Calculated properties

Formula; Space group; System; experimental value; Theory; Remark; Result
orthorhombic oxalonitrile; Pbca; -; -; rev-vdW-DF2; -; computed minimum direct band gap 4.472 eV
rhombohedral Pb₄Sn₃Te₇; R3m; -; -; r²SCAN; doubtful; directional harmonic mean hole mass ⟨1/mh*⟩⁻¹ 0.092 m0
orthorhombic Ru₃Ni; Pmm2; -; -; MACE-MPA-0 (machine-learned potential); without LO-TO splitting; top zone-centre optical mode 203 cm⁻¹
ZrTi2N3; I4/mmm; -; -; PET-OMAD-S (machine-learned potential); -; mean atomic volume 10.3 Å³/atom
RuCo2NiRh2Al6; Pmm2; -; -; r2SCAN+rVV10; -; heat of formation -0.80 eV atom⁻¹
monoclinic C₆H₆N₂O₄Se; Cc; -; -; r2SCAN+D4; -; "lowest zone-center optical phonon frequency (negative if imaginary) 26.57 cm⁻¹; average high-frequency dielectric constant 2.880; static refractive index n(0) averaged over directions 1.697"
hexagonal NbRh₃; P6₃/mmc; -; -; GGA-PBEsol; -; "second-order elastic constant C33 541.9 GPa; second-order elastic constant C44 127.7 GPa; Poisson's ratio (Voigt–Reuss–Hill average) 0.276; vL (polycrystal) 6.401 km s⁻¹; speed of sound (shear waves, polycrystal) 3.560 km s⁻¹; Debye temperature derived from elastic moduli 487.2 K"
orthorhombic MoCoNi₂Si₅; Imm2; -; -; r²SCAN; -; "cell parameter a 3.789 angstrom; b lattice parameter 3.791 angstrom; c-axis length 16.67 angstrom; ρ 5.723 g/cc; mean NN distance 2.314 angstrom"
rhombohedral InTlF₆; R3̄; -; -; GGA-PBEsol; -; computed minimum direct band gap 2.735 eV
tetragonal Ta₁₂Cu₃Ni; I4/mmm; -; -; GGA-PBEsol; -; lowest zone-center optical phonon frequency (negative if imaginary) 13.46 cm⁻¹
AlB2-type niobium diboride; -; +6.75% shear strain between [1-100] and [11-20]; -; HSE; -; "N(E) within ~0.2 eV of EF 0.274 states/eV per atom; Fermi velocity averaged over the Fermi surface 10.03 10⁵ m/s"
tetragonal NbNO₅; P4/nmm; -; -; HSE; -; computed band gap 3.79 eV
monoclinic C₆H₆N₂O₅; P2₁/c; at 1 GPa; -; HSE06+D3; -; computed minimum direct band gap 4.171 eV
monoclinic MoIrNi; P2₁/m; -; -; vdW-DF-C09; -; mean atomic volume 13.3 Å³/atom
Sr6SbP5; P31m; -; -; r²SCAN; -; computed minimum direct band gap 1.254 eV
monoclinic C₄H₇I₂NTe₂; Cc; -; -; HSE; -; "cell parameter a 18.68 angstrom; b lattice parameter 6.428 angstrom; c-axis length 13.60 angstrom; ρ 3.156 g/cc; mean NN distance 1.482 angstrom; conventional unit cell angle β 131.9 degrees"
HfZr6N7; R-3m; at 12 GPa; -; r²SCAN; -; N(E) within ~0.4 eV of EF 0.308 states/eV per atom
trigonal Ba₃CoV₂O₉; P3̄m1; -; -; GGA-PBEsol; -; "N(E) within ~0.4 eV of EF 0.209 states/eV per atom; spin polarisation near the Fermi level -90.69 %; maximum site-projected spin moment 2.561 μ_B"
hexagonal barium difluoride; P6₃/mmc; -; BaF2 (Fm-3m): volume = 19.86 Å³/atom (diffraction); PET-MAD-S 1.6 (machine-learned potential); -; mean atomic volume 16.9 Å³/atom
tetragonal SrCdO₂; P4/mmm; -; -; r²SCAN; -; "Hill shear modulus 60.54 GPa; Young's modulus (Voigt–Reuss–Hill average) 154.1 GPa; second-order elastic constant C11 186.2 GPa; second-order elastic constant C12 84.41 GPa; second-order elastic constant C13 64.23 GPa"
monoclinic NbSTe; Cm; at 3 GPa; -; optB86b-vdW; -; computed band gap 0.00 eV
tetragonal ZrHg₂Sb; I4̄m2; -; -; MS-PBEl; -; mean atomic volume 22.1 Å³/atom
hexagonal Ti₅Ta; P6̄2m; +2.4% uniaxial strain along [0001], other dimensions held; -; HSE; -; "N(E) within ~0.2 eV of EF 1.020 states/eV per atom; strain energy Es 8.071 meV/atom; σ_uniaxial (tensile > 0) 6.086 GPa"
orthorhombic SrCaCu₄O₆; Pmm2; -; -; MACE-MPA-0 (machine-learned potential); -; mean atomic volume 13.2 Å³/atom